DFT results

Formula; Symmetry; Case; lab value; Method; Remark; Result
BaLa2ZnO5; I4/mcm; element: Ba; -; r2SCAN-L; -; "change of ¹³⁷Ba's mean shielding with volume 11.2 ppm per %; largest span of ¹³⁷Ba's shielding 61 ppm"
NaV₂O₄; Pmmn, No. 59; -; -; r²SCAN; the magnetic order is undecided; "maximum local magnetic moment 1.21 μB; μ0M 0.42 T; energy by which FM order is favored over the best competing order 0.0 meV per magnetic atom"
tiemannite (HgSe); -; -; -; r2SCAN+rVV10; -; "width of the spectral range with hyperbolic behavior 0.00 eV; CIE 1976 a,b chroma 6; CIE L* 65; red–green coordinate a* -5; CIELAB b* 3; flat-surface absorptance averaged over the solar spectrum 69 %"
Ni3Sb2Te2; Cm; -; -; r2SCAN+rVV10; -; E_f -0.23 eV/atom
BaIn2Te4; Cccm; -; -; AMSET (on r2SCAN's bands); -; "electron mobility in the photodiode 92.0 cm²/Vs; μh (photodiode) 17.6 cm²/Vs"
Hg₂ZnSe₃; Imm2, No. 44; temperature: 300; -; HSE06; -; "proportion of heat-carrying phonon scattering due to 4-phonon interactions at 300 K (Peierls-Boltzmann equation, HSE06 hybrid functional) 31.0 %; Λ at κ_cum/κL = 0.5 (HSE06 phonon BTE, 300 K) 53.3 nm"
Mg3Ni2Ga; Fd-3m; -; -; r²SCAN; -; K0 87 GPa
CrO(PO₄); P4/n, No. 85; (001) surface plane; -; r2SCAN+rVV10; -; ionisation energy 7.66 eV
Hf₃AlN(010) surface; Cmcm, No. 63; -; -; r²SCAN; -; work function 4.76 eV
MnIn2F6; Imma; -; -; r2SCAN+rVV10; -; "ρ 4.03 g/cm^3; energy relative to the most stable decomposition products 64 meV/atom; atomisation energy per atom 4.16 eV/atom"
Co19Si8B4; C2; -; -; r²SCAN; -; "maximum local magnetic moment 1.11 μB; μ0M 0.61 T; modulus of the electron spin polarization P(EF) 5 %; energy by which FM order is favored over the best competing order 23 meV per magnetic atom"
Sc₆FeAs₂(21-30) surface; P-62m, No. 189; -; -; r2SCAN+rVV10; -; γ_surf 1.27 J/m²
Ba₂CaBi₂; Pnma, No. 62; -; -; r2SCAN, intrinsic part, bands filled at 300 K; -; "spin Hall conductivity (r2SCAN) -6 ħ/e S/cm; collinear spin Hall conductivity from r2SCAN with spins parallel to the spin current 3 ħ/e S/cm"
TiSi₂O₆; C2/c, No. 15; -; -; r²SCAN; -; lattice thermal conductivity along the most conductive direction at 300 K (BTE, r2SCAN) 13.76 W/mK
TiTa₂Mo; F-43m, No. 216; -; -; r2SCAN+rVV10; -; "width of the spectral range with hyperbolic behavior 0.00 eV; CIE 1976 a,b chroma 4; CIE L* 74; red–green coordinate a* 3; CIELAB b* -3; lowest of the three principal plasma energies 7.71 eV"
SrGa2Te4; Cccm; -; SrGa2Te4 (I4/mcm): band gap = 0.93 eV (powder, 295 K, diffuse reflectance); HSE06; -; calculated direct band gap 1.30 eV